When MgCd<sub>3</sub>Se<sub>2</sub>Te<sub>2</sub> [P3m1, trigonal] is calculated with r2SCAN, the a-axis length is 4.467 angstrom and the unit-cell edge length c is 29.16 angstrom.
When a neutral Va<sub>Te</sub> center (next to 1 Hf and 2 Ti) in a sheet of Hf<sub>2</sub>TiSe<sub>4</sub>Te<sub>2</sub> (simulation box of 27 atoms) is calculated with optB88-vdW, the density of states N(E) averaged over approximately E<sub>F</sub> ± 0.4 eV is 0.423 states/eV per atom.
We ran PBEsol on a Pb<sub>As</sub> center in filled skutterudite LaRu<sub>4</sub>As<sub>12</sub> [Im-3, cubic] (1 in every 24 substituted) and found that its density of states N(E) averaged over approximately E<sub>F</sub> ± 0.4 eV is 0.385 states/eV per atom.
We ran PBEsol on CsK<sub>2</sub>Li<sub>3</sub>Se<sub>3</sub>O<sub>12</sub> [Imm2, orthorhombic] and found that its direction-averaged optical dielectric constant is 2.299 and its isotropically averaged refractive index n(λ → ∞) is 1.516.
When the (10-10) face of potassium azide (KN<sub>3</sub>) [R-3m, rhombohedral] (film thickness 10.7 Å) is calculated with mBEEF, the VBM depth below vacuum is 4.18 eV.
When Y<sub>3</sub>PdZn<sub>3</sub>Si<sub>2</sub> [P-62m, hexagonal] is calculated with r2SCAN+SOC, the average volume per atom is 19.2 Å^3/atom.
When As incorporated on the O sublattice in rhombohedral B1 Br2 K1 O3 Zn2 [No. 155] (1 of 12 replaced) is calculated with HSE06, the calculated widest DOS gap near the Fermi level E<sub>F</sub> is 1.873 eV, the calculated HOMO-LUMO energy gap ΔE<sub>HL</sub> is 1.824 eV, the total spin moment m<sub>s</sub> of the cell is 1 μB and the highest spin magnetic moment among all atomic sites is 0.252 μB. When undoped B1 Br2 K1 O3 Zn2 (R32) is measured, the optical gap is 5.93 eV (UV absorption).
We ran PBEsol on CaZn<sub>2</sub>Al<sub>2</sub> (110) [P4/nmm, tetragonal] (film thickness 8.3 Å) and found that its surface formation energy is 1.13 J/m2.
When CdGaSbSe (11-20) [R3m, rhombohedral] (film thickness 6.5 Å) is calculated with r2SCAN, the surface formation energy is 0.45 J/m2.
When Fe substituting for Pt in PtNi3CuAl3 [P4mm] (1 in 4) is calculated with HSE06, the energy of substitution is 1.65 eV.
We ran PBEsol on Y<sub>3</sub>PtZn<sub>2</sub> (11-20) [P-3m1, trigonal] (film thickness 9.8 Å) and found that its density of states N(E) averaged over approximately E<sub>F</sub> ± 0.2 eV is 0.695 states/eV per atom.
We ran PBEsol on BaMnFeP<sub>2</sub> (100) [I-4m2, tetragonal] (film thickness 5.7 Å) and found that its density of states N(E) averaged over approximately E<sub>F</sub> ± 0.2 eV is 0.496 states/eV per atom, its near-E<sub>F</sub> spin polarization is -17.20 % and its highest spin magnetic moment among all atomic sites is 2.926 μB.
When Co substituting for Cu in Be2CuGaSe4 [I-42m] (1 in 4) is calculated with r2SCAN, the a-axis length is 5.365 angstrom, the unit-cell edge length c is 10.81 angstrom, the average distance from the impurity site to the 4 nearest atoms is 2.381 angstrom and the relative change in volume per atom is -0.004 %.
We ran PBEsol on a Sn<sub>Al</sub> center (14-fold site) in FeAl<sub>2</sub> [Fd-3m, cubic] (1 in every 16 substituted) (remark: doubtful) and found that its highest spin magnetic moment among all atomic sites is 0.499 μB.
We ran PBEsol on a Be<sub>Ge</sub> center in L12 Fe<sub>3</sub>Ge (1 in every 8 substituted) and found that its a-axis length is 3.572 angstrom, its average distance from the impurity site to the 12 nearest atoms is 2.483 angstrom and its relative change in volume per atom is -0.989 %.
When Pd5Ni3 [P4/mmm] is calculated with LDA, the density of states N(E) averaged over approximately E<sub>F</sub> ± 0.4 eV is 1.574 states/eV per atom, the near-E<sub>F</sub> spin polarization is -44.58 % and the highest spin magnetic moment among all atomic sites is 0.824 μB.